## alpha-cristobalite SiO2 (space group P4_12_12, No. 92)
GGA-PBEsol results
calculated band-gap energy: 6.03 eV
measured: SiO2 (amorphous, fused silica): band gap 9.0 eV (298 K)

## 1T-SnS2, -1.2% biaxial strain in the (0001) plane
GGA-PBEsol results
calculated band-gap energy: 1.24 eV
measured: unstrained SnS2 (berndtite, P-3m1): band gap 2.1 eV

## VPO5 (space group C2/c, No. 15)
GGA-PBEsol results
calculated band-gap energy: 1.27 eV

## CsNaMnF6 (space group F-43m, No. 216)
PBEsol+U results
calculated band-gap energy: 2.96 eV

## ZrGe3O8 (space group C222, No. 21)
HSE06@PBE results
calculated band-gap energy: 4.26 eV

## Ti2Ga2SnGe (space group P4mm, No. 99), -2.4% biaxial strain in the (001) plane
GGA-PBEsol results
calculated band-gap energy: 0.00 eV

## Zn4Se2TeS (space group Fmm2, No. 42)
DFT-LDA results
calculated band-gap energy: 1.09 eV

## AgLiNb2O6 (space group R3, No. 146), on the lattice of NaLiNb2O6
BLYP results
calculated band-gap energy: 2.17 eV

## CsMnH3 (space group Pm-3m)
PW91 results
calculated band-gap energy: 1.38 eV

## Ba3CdSn4O12 (space group Pmm2)
HSE06@PBE results
calculated band-gap energy: 2.51 eV

## MgSn3O4 (space group P4mm, No. 99)
rev-vdW-DF2 results
calculated band-gap energy: 1.21 eV

## CdS (space group P6_3mc, No. 186)
GGA-PBE results
calculated band-gap energy: 1.15 eV
measured: CdS (wurtzite, zincblende): band gap 2.42 eV (300 K, direct)

## Ba2ZrTiO6 (space group P4/mmm), +1.2% shear strain between [100] and [001]
optB88-vdW results
calculated band-gap energy: 1.84 eV
measured: unstrained Ba2ZrTiO6 (alloy, Pm-3m): band gap 3.3 eV (diffuse reflectance)

## Pd3Ni3GeSi2 (space group P-6, No. 174), at 8 GPa
DFT-LDA results
calculated band-gap energy: 0.00 eV

## InAs, +2.25% shear strain between [001] and [110]
GGA-PBEsol results
calculated band-gap energy: 0.00 eV
measured: unstrained InAs (sphalerite, F-43m): band gap 0.36 eV (at Γ)

## LiAsZr2O6 (space group P4/mmm), on the lattice of LiSbZr2O6
WC results
calculated band-gap energy: 0.43 eV